Q: What does DFT-LDA give for monoclinic GeO4Si in C2, monoclinic (lattice parameters set to SnSiO4 values) (remark: doubtful)?
A: The average nearest-neighbor distance at the 4-coordinate Ge site is 1.743 angstrom.

Q: What does GLLB-SC give for monoclinic Cd3Se2Te2Zn in Cm, monoclinic (-2% [001] uniaxial strain)?
A: The electron effective mass is 0.09 mₑ.

Q: What does MACE-MPA-0 (machine-learned potential) give for monoclinic Ag2GeTe3 in Cc, monoclinic?
A: The V/N is 32 Å3/atom.

Task: estimate the GGA-PBE result for Cd2TeSe in P-4m2 (-4.5% biaxial strain in the (001) plane).
Answer: lattice strain Δd/d0 of the (001) planes 5.845 %

Q: What does AM05 give for monoclinic Ge2N8SiZr3 in Pm, monoclinic (remark: doubtful)?
A: The hole eff. mass (directional harmonic avg.) is 1.604 mₑ.

Q: What does GGA-PBE give for trigonal GaInN2 in P3m1, trigonal (-1.2% [1-100] uniaxial strain)?
A: The V/N is 14 Å3/atom.

Task: estimate the r²SCAN result for NaCO2 in P21/c.
Answer: electron effective mass 2.59 mₑ

Q: What does PBEsol+D3(BJ) give for tetragonal Ba2F3H3Na2 in P-4m2, tetragonal (3 GPa)?
A: The theoretical Eg^dir is 3.558 eV.

Q: What does GGA-PBEsol give for VHfTa2C2 in Amm2 (at 6 GPa)?
A: The theoretical energy band gap is 0.0 eV.

Q: What does GGA-PBEsol give for c-boron nitride?
A: The average high-frequency dielectric constant is 4.632, the zero-frequency electronic refractive index (directional average) is 2.152 and the refractive index difference ne − no is 0.000.
Experiment gives it an electronic permittivity of 4.5 (cubic, 300 K) and a refractive index of 2.12 (cubic). Experiment gives BN (hexagonal layered (hBN), P63/mmc) a size of the birefringence of 0.9 (single crystal, at 250 nm, optically negative, imaging spectroscopic ellipsometry).

Task: estimate the DFT-LDA result for ZrGeO4 in I-4m2 (remark: doubtful).
Answer: hole eff. mass (directional harmonic avg.) 5.243 mₑ

Q: What does PET-OMat-S (machine-learned potential) give for trigonal NiSn2Zn in P-3m1, trigonal?
A: The formation enthalpy is -0.2 eV/atom.

Q: What does WC give for TaNbV3Mn in R3m?
A: The density of states N(E) averaged over approximately EF ± 0.2 eV is 0.502 states/eV per atom.

Task: estimate the r²SCAN result for tetragonal O8W3Zr in P-4m2, tetragonal.
Answer: theoretical energy band gap 0.0 eV

Task: estimate the revTPSS result for Nb2Se5 in Pmm2.
Answer: density of states N(E) averaged over approximately EF ± 0.4 eV 0.461 states/eV per atom

Task: estimate the GGA-PBE result for tetragonal Cl6KNa2Sb in P4/m, tetragonal (remark: doubtful).
Answer: hole eff. mass (directional harmonic avg.) 0.509 mₑ

Q: What does PBE0@PBE give for orthorhombic magnesium germanium nitride in Pna21, orthorhombic (+3% (001) biaxial strain)?
A: The theoretical Eg^dir is 4.207 eV.
In the lab, MgGeN2 (Pna21) shows a band gap of 4.28 eV (film, optical transmittance).

Task: estimate the GGA-PBEsol result for a 2D sheet of ReS4W.
Answer: density of states N(E) averaged over approximately EF ± 0.2 eV 0.483 states/eV per atom

Q: What does r²SCAN give for orthorhombic CsF6NiZn in Imma, orthorhombic?
A: The magnetization M is 0.0 μB/atom.

Task: estimate the GGA-PBEsol result for cubic Cl6CsRbSbTl in F-43m, cubic.
Answer: formation enthalpy -1.4 eV/atom

Q: What does GGA-PBEsol give for cubic CsH6KMn in F-43m, cubic?
A: The V/N is 17 Å3/atom.

Task: estimate the GGA-PBEsol result for rhombohedral Al2C3Ti5 in R-3m, rhombohedral.
Answer: density of states N(E) averaged over approximately EF ± 0.2 eV 0.333 states/eV per atom

Task: estimate the MACE-MPA-0 (machine-learned potential) result for tetragonal NbO6RuSr2 in P4/mmm, tetragonal.
Answer: c44 55.56 GPa

Q: What does MACE-MPA-0 (machine-learned potential) give for orthorhombic AuCoSn8 in C222, orthorhombic?
A: The shear modulus (VRH average) is 17.54 GPa, the Young's modulus E in the Hill approximation is 47.65 GPa, the νH is 0.358, the vL (polycrystal) is 3.101 km s⁻¹, the S-wave velocity of the polycrystalline material is 1.458 km s⁻¹ and the elastic-constant Debye temperature TD is 168.8 K.